First-principles data

According to DFT-LDA, Li2RhIn (F-43m) has a volume of 14.5 A^3/atom.
According to r2SCAN meta-GGA, B32 LiGa has a volume of 14.7 A^3/atom. Experimentally, it has a volume of 14.67 Å³/atom (diffraction).
At the PET-OMAD-S (machine-learned potential) level, tetragonal AgAlSi (P4/nmm) shows a min. optical phonon freq. at Γ (imag. as negative) of 30.63 cm-1.
According to DFT (PBEsol), antiperovskite MgCNi₃ (+1% (001) biaxial strain) has a volume of 10.9 A^3/atom.
At the PBEsol+D3(BJ) level, T2-MgAl₂C₂ (under uniaxial strain of -1% in the [112̄0] direction) shows an average electron effective mass of 0.35 m_0.
At the PET-OMAD-S (machine-learned potential) level, NaFeAs (P4/nmm) shows an elastic stiffness c44 of 25.46 GPa, a Poisson's ratio (Hill) of 0.237, a polycrystalline longitudinal elastic wave velocity vl of 4.251 km/s, a transverse acoustic velocity vT in polycrystalline form of 2.495 km/s and an elastic Debye temperature θD of 319.3 K.
According to rev-vdW-DF2, cubic Rb₃LiI₄ (Pm3̄m) has a heat of formation of -1.64 eV per atom.
At the GFN1-xTB (tight binding) level, cubic Al₃GaP₄ (P4̄3m) shows a volume of 21.7 A^3/atom.
According to PET-OMAD-S (machine-learned potential), otavite (CdCO3) (R-3c) has a compression modulus of 100 GPa. Experiment gives it a bulk modulus of 97 GPa (calcite structure, powder, 300 K, high-pressure energy-dispersive XRD).
According to PBEsol+D3, hexagonal Li3P (P63/mmc) has a min. optical phonon freq. at Γ (imag. as negative) of 127.6 cm-1.
According to PET-OMAD-S (machine-learned potential), tetragonal TiPt₂Al (P4mm) has a min. optical phonon freq. at Γ (imag. as negative) of 79.87 cm-1.
At the HSE06 hybrid DFT level, half-Heusler ScAuSn (F-43m) shows a calculated lowest direct band-gap energy E_dir of 1.744 eV.
At the DFT (PBEsol) level, L12 ScPt₃ (under uniaxial strain of +3% in the [001] direction) shows a volume of 15.6 A^3/atom. When unstrained ScPt3 (Pm-3m) is measured, the volume is 15.45 Å³/atom (diffraction).
According to DFT (PBEsol), monoclinic Y₂InCu₃O₆ (C2/m) has an average electron effective mass of 0.75 m_0.
At the DFT (PBE) level, rutile-type SiO₂ shows a calculated lowest direct band-gap energy E_dir of 5.267 eV. In the lab, it shows an optical gap of 8.75 eV (single crystal, 290 K, optical absorption threshold).
At the DFT (PBEsol) level, trigonal Ti₂O₃ (P3̄m1) shows an elastic stiffness c33 of 24.12 GPa, an elastic stiffness c44 of 15.10 GPa, a Poisson's ratio (Hill) of 0.245, a polycrystalline longitudinal elastic wave velocity vl of 5.021 km/s, a transverse acoustic velocity vT in polycrystalline form of 2.917 km/s and an elastic Debye temperature θD of 434.6 K. When Ti2O3 (corundum, R-3c) is measured, the Debye temperature is 674 K (calorimetric). When Ti2O3 (α-Al2O3 type, R-3c) is measured, the Poisson's ratio is 0.303 (300 K, Hill average of single-crystal constants, ultrasonic pulse), the longitudinal speed of sound is 8.535 km/s (296 K, Hill average of single-crystal constants, ultrasonic pulse) and the transverse speed of sound is 4.543 km/s (296 K, Hill average of single-crystal constants, ultrasonic pulse).